Calculated properties

r2SCAN meta-GGA run on Al1 La1 Ni4 in P-6m2, no. 187 finished: ΔHf = -0.37 eV/atom [experiment: Al1 La1 Ni4 (P6/mmm): formation enthalpy -58.6 kcal/mol (aluminum solution calorimetry)]
DFT (PBE) run on PbSnTa2S4 in P-3m1 finished: ΔHf = -0.87 eV/atom
r2SCAN+rVV10 run on B3 Be2 in R-3m, no. 166 finished: ΔHf = -0.02 eV/atom
r2SCAN+rVV10 run on Y1 Zn2 in Imma, no. 74 finished: ΔHf = -0.45 eV/atom [experiment: formation enthalpy -143.8 kJ/mol (powder, 298 K, zinc vapour pressure by dew point)]